First-principles data

Task: estimate the r²SCAN result for B4 H2 Sc2 Zr1 (R-3m).
Answer: cell volume per atom 9.7 Å3/atom

Q: What does r²SCAN give for C2 Co1 Sc1 (P4/nmm)?
A: The cell volume per atom is 10.0 Å3/atom.

Task: estimate the r2SCAN+U result for RbLiNiF6 (F-43m).
Answer: cell volume per atom 13.7 Å3/atom

Q: What does rev-vdW-DF2 give for Ac1 Sb1 Te1 (P4/nmm)?
A: The cell volume per atom is 33.6 Å3/atom.

Task: estimate the r2SCAN+D4 result for C1 F2 Y2 (P-3m1).
Answer: cell volume per atom 14.6 Å3/atom

Q: What does r2SCAN+rVV10 give for Br1 Ga1 Te1 (P3m1)?
A: The cell volume per atom is 32.1 Å3/atom.

Task: estimate the HSE result for γ-P3N5.
Answer: cell volume per atom 9.4 Å3/atom
Measurements on it find a volume of 9.25 Å³/atom (diffraction).

Q: What does r²SCAN give for RhCdZn (P4/mmm)?
A: The cell volume per atom is 18.6 Å3/atom.

Q: What does r²SCAN give for Ca1 H2 (Fm-3m)?
A: The cell volume per atom is 13.2 Å3/atom.
In the lab, Ca1 H2 (Pnma) shows a volume of 12.23 Å³/atom (293 K, diffraction).

Q: What does r²SCAN give for Ga2 Se3 (R3m)?
A: The cell volume per atom is 24.2 Å3/atom.
As measured, Ga2 Se3 (Cc) has a volume of 24.56 Å³/atom (diffraction).

Q: What does r²SCAN give for Cs2 Pb1 Se3 (Cmce)?
A: The cell volume per atom is 38.2 Å3/atom.

Task: estimate the r2SCAN+rVV10 result for S2 Te1 Tl2 (Imm2).
Answer: cell volume per atom 28.0 Å3/atom

Task: estimate the r²SCAN result for Ir2 O6 Pt1 Sr1 (C2/m).
Answer: cell volume per atom 14.3 Å3/atom

Task: estimate the r²SCAN result for Cl1 O28 Re7 Sr4 (P2).
Answer: cell volume per atom 21.8 Å3/atom

Task: estimate the r²SCAN result for B2 Mo3 O12 (P31m).
Answer: cell volume per atom 14.6 Å3/atom

Task: estimate the r²SCAN result for Sr2ScHO3 (I4mm).
Answer: cell volume per atom 15.0 Å3/atom

Task: estimate the r²SCAN result for Ba3 Cl2 O5 W1 (Imm2).
Answer: cell volume per atom 20.5 Å3/atom

Task: estimate the r²SCAN result for C4 O4 Sr1 (I4/mcm).
Answer: cell volume per atom 12.4 Å3/atom

Q: What does r²SCAN give for Co1 Ge1 Re6 (P-6m2)?
A: The cell volume per atom is 14.0 Å3/atom.

Task: estimate the r2SCAN+rVV10 result for Cs3 In1 P2 (Ibam).
Answer: cell volume per atom 37.0 Å3/atom
When Cs3 In1 P2 (P-1) is measured, the volume is 38.09 Å³/atom (diffraction).

Q: What does r2SCAN+D4 give for Cl6 Li1 Nb1 (R-3)?
A: The cell volume per atom is 23.4 Å3/atom.

Task: estimate the r²SCAN result for H2 Nb1 (P6_3mc).
Answer: cell volume per atom 7.8 Å3/atom
Measurements on H2 Nb1 (Fm-3m) find a volume of 7.92 Å³/atom (diffraction).

Task: estimate the r²SCAN result for LiIrS2 (Fd-3m).
Answer: cell volume per atom 16.2 Å3/atom

Task: estimate the r²SCAN result for CaAc3P2Te2 (R-3m).
Answer: cell volume per atom 33.1 Å3/atom